DFT results

orthorhombic Co$_3$Ir$_2$ (space group Immm), -0.75% isotropic strain within the (001) plane by CHGNet 0.3.0 (machine-learned potential) -> volume 12.2 Å3/atom
rhombohedral indium(III) sulfide (space group R$\bar{3}$c), +2% isotropic strain within the (10$\bar{1}$0) plane by PET-OMat-S+D3(BJ) (machine-learned potential) -> volume 22.7 Å3/atom; vs expt.: unstrained In2S3 (R-3c): volume = 21.83 Å³/atom (diffraction)
trigonal LaLuO$_2$S (space group P3m1), +1.5% isotropic strain within the (0001) plane by DFT-PBE -> volume 22.2 Å3/atom
trigonal Ga$_3$InS$_4$ (space group P3m1), -1% isotropic strain within the (0001) plane by r²SCAN+D3(BJ) -> volume 22.3 Å3/atom
trigonal O$_9$Sr$_3$Ti$_2$Zr (space group P$\bar{3}$m1), uniaxially strained by -3% along [0001] by DFT (LDA) -> volume 12.1 Å3/atom
rhombohedral N$_2$TiZr (space group R$\bar{3}$m) by DFT-PBE -> volume 10.9 Å3/atom
HfTi2TaSi8 (space group Pm), at 6 GPa by DFT-r2SCAN -> volume 14.3 Å3/atom
CoCu3 (space group Pm-3m) by EAM (force field) -> volume 11.6 Å3/atom